## LaS$_{2}$ [C2/m]
HSE12 results
V/N: 25.9 Å^3/atom
experimental value: LaS2 (Pnma): volume 22.93 Å³/atom (diffraction)

## Ni$_{3}$Mo [R$\bar{3}$m]
EAM (force field) results
frequency of the lowest Γ-point optical mode (negative values denote imaginary frequencies): 50.07 cm⁻¹

## SnSrO$_{2}$ [Pmmn]
r2SCAN+D3(BJ) results
orientationally averaged effective hole mass (harmonic average): 1.531 m_0

## Hf$_{3}$S$_{5}$Te [P31m]
mTASK results
electron effective mass m*: 0.60 m_0

## Y$_{3}$LaO$_{8}$ [Cm]
HSE06 results
mean interatomic distance between lanthanum and its 4 nearest neighbouring atoms: 2.356 Å
mean interatomic distance between yttrium and its 4 nearest neighbouring atoms: 2.229 Å

## Pt$_{5}$Fe$_{4}$ [I4/mmm]
PBEsol results
frequency of the lowest Γ-point optical mode (negative values denote imaginary frequencies): 73.84 cm⁻¹

## AgGaCl4 [I-4]
PBEsol results
elastic stiffness coefficient c$_{33}$: 11.71 GPa
elastic stiffness coefficient c$_{44}$: 4.83 GPa
isotropic Poisson ratio (VRH): 0.285
polycrystalline longitudinal sound velocity: 1.784 km/s
speed of sound (shear waves, polycrystal): 0.978 km/s
elastic Debye temperature θ$_{D}$: 106.6 K

## CaNaSb [F$\bar{4}$3m]
PBEsol on HSE06 bands with spin–orbit coupling results
directionally averaged electron mobility at 300 K: 63.18 cm2/V·s

## SnCoMg$_{2}$ [P6$_{3}$/mmc], +2% uniaxial strain along [11-20]
HSE06 results
density of states within about 0.2 eV of the Fermi energy: 0.406 states/eV per atom
elastic strain energy: 2.321 meV per atom
uniaxial normal stress (compression negative): 2.199 GPa

## SnTe2 [P63/mmc]
rVV10 results
density of states within about 0.2 eV of the Fermi energy: 0.683 states/eV per atom

## Al$_{6}$NiCo$_{3}$Ti$_{2}$ [I4mm], at 3 GPa
r2SCAN results
lattice parameter a: 3.953 Å
unit-cell parameter c: 19.46 Å
density: 5.384 g/cm³
avg. NN distance r$_{NN}$: 2.497 Å
shortest Co–neighbor distance in the first coordination shell: 2.430 Å
maximum first-shell bond length around cobalt: 2.452 Å

## ZnPb$_{3}$Se$_{2}$Te$_{2}$ [R3m]
rSCAN results
remark: doubtful: it includes the strain energy of another functional's geometry
formation energy from the elements: -0.49 eV/atom

## InSc$_{2}$YN$_{4}$ [I4/mmm], +2% uniaxial strain along [110], other dimensions held
evGW0@r2SCAN results
calculated band gap: 1.72 eV

## Ge4AsP3 [I4mm]
PBEsol results
speed of sound (shear waves, polycrystal): 3.322 km/s
elastic Debye temperature θ$_{D}$: 417.1 K

## YSc2In3N6 [P-3m1]
PBEsol results
formation energy from the elements: -0.89 eV/atom

## ordered CdS$_{0.25}$Se$_{0.25}$Te$_{0.5}$ [P$\bar{4}$2m]
PET-MAD-S 1.6 (machine-learned potential) results
frequency of the lowest Γ-point optical mode (negative values denote imaginary frequencies): 36.13 cm⁻¹
mean κ$_{lat}$ (T = 300 K): 4.046 W/(m·K)
lattice thermal conductivity perpendicular to the c axis at 300 K: 4.106 W/(m·K)
lattice thermal conductivity parallel to c (300 K): 3.927 W/(m·K)
isotropic average of the lattice thermal conductivity tensor at 300 K in the absence of isotopic disorder: 4.098 W/(m·K)

## Cd$_{3}$Mg$_{3}$SeTe$_{5}$ [P3m1]
LDA results
V/N: 31.7 Å^3/atom

## ordered ZnS$_{0.4}$Te$_{0.6}$ [I$\bar{4}$m2]
Stillinger-Weber (force field) results
frequency of the lowest Γ-point optical mode (negative values denote imaginary frequencies): 41.74 cm⁻¹

## ordered Sc$_{0.5}$Ga$_{0.5}$N [Cm], +2% uniaxial strain along [010]
HSE06 results
frequency of the lowest Γ-point optical mode (negative values denote imaginary frequencies): 137.7 cm⁻¹

## RbZnSb [P-6m2]
PET-MAD-S 1.6 (machine-learned potential) results
frequency of the lowest Γ-point optical mode (negative values denote imaginary frequencies): 67.57 cm⁻¹

## laitakarite (Bi$_{4}$Se$_{3}$), -4.5% uniaxial strain along [1-100]
vdW-DF-cx results
remark: without LO-TO splitting
highest optical phonon frequency at Γ: 167 cm⁻¹

## AlRuTi$_{2}$ [Immm]
MACE-MPA-0 (machine-learned potential) results
frequency of the lowest Γ-point optical mode (negative values denote imaginary frequencies): 160.7 cm⁻¹

## CuPtBa$_{2}$ [Amm2]
r2SCAN results
remark: without LO-TO splitting
highest optical phonon frequency at Γ: 138 cm⁻¹

## Hg2Cd4SeTe5 [P3m1], on the lattice of Hg2Zn4SeTe5
B3PW91 results
calculated band gap: 0.88 eV